formula, symmetry, experiment, theory, remark, energy of formation [eV/atom]
Rb3Sb2Br9, P-3m1, -, PBE+D3, -, -1.16
cotunnite-type CaH2, Pnma, "formation enthalpy = -186.2 kJ/mol, or -0.6433 eV/atom (298 K)", DFT (PBE), -, -0.56
orthorhombic LuFeO3, Pnma, -, r2SCAN+D4, -, -2.83
geikielite (MgTiO3), -, "formation enthalpy = -1572.6 kJ/mol (geikielite, 298.15 K)", r2SCAN+D4, -, -3.29
cubic In2O3, -, "formation enthalpy = -222.47 kcal/mol, or -1.9294 eV/atom (298 K)", r2SCAN meta-GGA, -, -1.85
HgSO4, Pmn2_1, formation enthalpy = -704.17 kJ/mol (298 K), r2SCAN meta-GGA, -, -1.10
wolframite-type MgWO4, -, formation enthalpy = -345.2 kcal/mol (298 K), revPBE+D3, -, -2.37
NaCl-type LiI, -, "formation enthalpy = -64.6 kcal/mol (NaCl type, 298 K)", rev-vdW-DF2, -, -1.25
Nb5Si3, I4/mcm, formation enthalpy = -452.2 kJ/mol, HSE06+D3, -, -0.90
Pb5Ge3O11, P3, -, HSE06 hybrid DFT, -, -1.42
Ba2B6O9(OH)4, P2_1, -, LAK, -, -2.42
AlB2-type MnB2, P6/mmm, "formation enthalpy = -94.1 kJ/mol (hexagonal, 298.15 K)", revPBE, -, -0.31
ScNi, Pm-3m, "formation enthalpy = -89.3 kJ/mol (give or take 0.024, by direct synthesis calorimetry)", r2SCAN+D3, -, -0.48
CsCl-type CsBr, Pm-3m, formation enthalpy = -97.7 kcal/mol (298 K), r2SCAN+D4, -, -2.03
zinc-blende ZnS, F-43m, formation enthalpy = -204.1 kJ/mol (sphalerite), "MACE-MPA-0 (a learned potential that was trained on PBE), at its own relaxed structure and not DFT's", -, -0.81
half-Heusler HfNiSn, F-43m, -, vdW-DF3-opt2, -, -0.65
α-InCl, P213, formation enthalpy = -186 kJ/mol (298 K), "PET-OMATPES (a learned potential that was trained on r2SCAN), at its own relaxed structure and not DFT's", -, -0.97
Ti5Si3, P63/mcm, formation enthalpy = -577.8 kJ/mol (hexagonal), revPBE+D3, -, -0.89
Ba3Bi2TeO9, P-3c1, -, "r2SCAN+rVV10, corrected for spin-orbit coupling", -, -2.11
KSbSe2, P-1, -, RPBE, -, -0.70
Ba2V4Te3O18, C2/c, -, B3LYP, it relaxed far from the starting structure, -2.26
B2 YRh, Pm-3m, formation enthalpy = -152 kJ/mol, r2SCAN+rVV10, -, -0.86
Zn3As2, P4_2/nmc, "formation enthalpy = -136 kJ/mol, or -0.282 eV/atom", optB86b-vdW, -, -0.12
Ca3Ga3TaSi2O14, P321, -, "r2SCAN, corrected for spin-orbit coupling", -, -2.91